Relaxed structures from a DFT study of interstitial Cl in GeAsSe (Pnna)

They can include metastable forms and reference structures, such as a clean host or a free molecule. Learned potentials proposed many of the starting structures, and made any amorphous part.

A periodic cell (As16ClGe16Se16, charge -3), relaxed in HSE06:
49
Lattice="10.1717 0 0 0 10.1885 0 0 0 11.9088" pbc="T T T"
Se 7.308 1.481 1.216
Se 5.423 8.573 1.249
Se 0.117 8.81 1.247
As 9.687 4.285 1.342
Se 1.937 1.666 1.37
As 4.605 4.232 1.401
As 2.887 5.941 1.442
As 7.96 5.972 1.56
Ge 6.332 0.009 2.714
Ge 1.088 0.037 2.878
Ge 3.521 2.6 2.882
Ge 3.965 7.617 2.85
Ge 9.073 7.685 2.941
Ge 8.637 2.588 3.042
Ge 1.128 5.128 3.034
Ge 6.25 5.006 3.059
As 4.609 0.9 4.245
Se 0.742 7.089 4.337
As 2.872 9.276 4.269
Se 6.582 3.085 4.364
As 7.874 9.235 4.408
Se 2.177 3.62 4.539
Se 5.332 6.615 4.523
As 9.609 0.771 4.6
Cl 9.141 4.688 4.785
As 0.49 9.428 7.266
Se 4.683 3.518 7.402
Se 8.082 6.525 7.409
Se 2.766 6.619 7.373
As 7.213 0.923 7.525
As 2.201 0.962 7.529
Se 9.831 3.466 7.536
As 5.519 9.293 7.489
Ge 3.708 5.096 8.863
Ge 6.616 7.606 8.9
Ge 6.102 2.53 9.02
Ge 1.232 7.629 9.025
Ge 8.981 10.143 8.955
Ge 1.091 2.465 9.111
Ge 8.943 5.035 9.068
Ge 3.807 10.112 9.084
As 5.428 6.029 10.361
As 2.197 4.107 10.542
As 7.089 4.238 10.492
Se 8.069 8.57 10.493
Se 9.844 1.376 10.645
Se 4.726 1.472 10.622
Se 2.956 8.519 10.556
As 0.424 5.766 10.756

A periodic cell (As16ClGe16Se16, charge -2, net moment 1 μB), relaxed in DD-RSH-CAM:
49
Lattice="10.1717 0 0 0 10.1885 0 0 0 11.9088" pbc="T T T"
Cl 4.3 0.54 1.051
Se 7.392 1.475 1.369
Se 0.297 8.533 1.401
Se 1.53 1.83 1.525
As 4.631 4.218 1.456
As 2.897 5.937 1.552
Se 5.845 8.103 1.575
As 9.754 4.176 1.711
As 8.034 5.906 1.694
Ge 3.539 2.397 2.81
Ge 6.276 10.132 2.8
Ge 1.177 10.145 2.886
Ge 4.053 7.531 3.012
Ge 8.707 2.438 3.072
Ge 9.086 7.6 3.099
Ge 1.31 5.039 3.231
Ge 6.255 5.002 3.159
As 2.947 9.26 4.373
As 4.642 0.837 4.478
As 7.942 9.27 4.478
As 9.726 0.765 4.563
Se 7.156 3.375 4.622
Se 2.328 3.523 4.668
Se 5.261 6.444 4.744
Se 0.399 6.659 4.691
Se 4.81 3.727 7.107
Se 9.842 3.625 7.246
Se 2.977 6.784 7.317
Se 8.026 6.804 7.306
As 5.548 9.435 7.333
As 2.141 0.946 7.431
As 7.303 0.955 7.367
As 0.441 9.344 7.502
Ge 6.21 2.694 8.71
Ge 3.893 5.146 8.751
Ge 8.948 5.21 8.752
Ge 1.058 2.613 8.878
Ge 6.53 7.747 8.941
Ge 3.884 0.113 8.961
Ge 8.899 0.077 9.042
Ge 1.589 7.748 8.981
Se 4.759 1.819 10.328
As 7.284 4.25 10.294
As 2.167 4.276 10.308
As 0.465 6.042 10.346
As 5.544 5.95 10.392
Se 9.805 1.674 10.528
Se 8.033 8.699 10.559
Se 3.03 8.762 10.559

A periodic cell (As16ClGe16Se16, charge -3), relaxed in DD-RSH-CAM:
49
Lattice="10.1717 0 0 0 10.1885 0 0 0 11.9088" pbc="T T T"
Se 7.306 1.484 1.216
Se 5.425 8.573 1.249
Se 0.118 8.81 1.246
As 9.686 4.278 1.341
Se 1.937 1.667 1.371
As 4.604 4.231 1.397
As 2.884 5.941 1.44
As 7.961 5.97 1.554
Ge 6.331 0.011 2.716
Ge 1.088 0.037 2.879
Ge 3.519 2.601 2.887
Ge 3.967 7.616 2.852
Ge 9.075 7.684 2.942
Ge 8.633 2.59 3.043
Ge 1.126 5.125 3.038
Ge 6.251 5.005 3.059
As 4.608 0.9 4.253
Se 0.743 7.087 4.343
As 2.871 9.274 4.276
Se 6.582 3.085 4.368
As 7.873 9.235 4.412
Se 2.176 3.62 4.546
Se 5.335 6.615 4.526
As 9.608 0.776 4.603
Cl 9.141 4.687 4.779
As 0.491 9.423 7.262
Se 4.68 3.517 7.4
Se 8.082 6.525 7.402
Se 2.767 6.62 7.371
As 7.213 0.924 7.518
As 2.201 0.962 7.523
Se 9.829 3.468 7.533
As 5.518 9.292 7.479
Ge 3.708 5.098 8.863
Ge 6.618 7.605 8.896
Ge 6.099 2.531 9.02
Ge 1.237 7.63 9.025
Ge 8.981 10.142 8.955
Ge 1.089 2.466 9.11
Ge 8.941 5.038 9.066
Ge 3.808 10.111 9.083
As 5.427 6.032 10.365
As 2.195 4.109 10.545
As 7.089 4.239 10.499
Se 8.072 8.565 10.492
Se 9.843 1.375 10.647
Se 4.722 1.473 10.623
Se 2.96 8.515 10.557
As 0.426 5.774 10.754
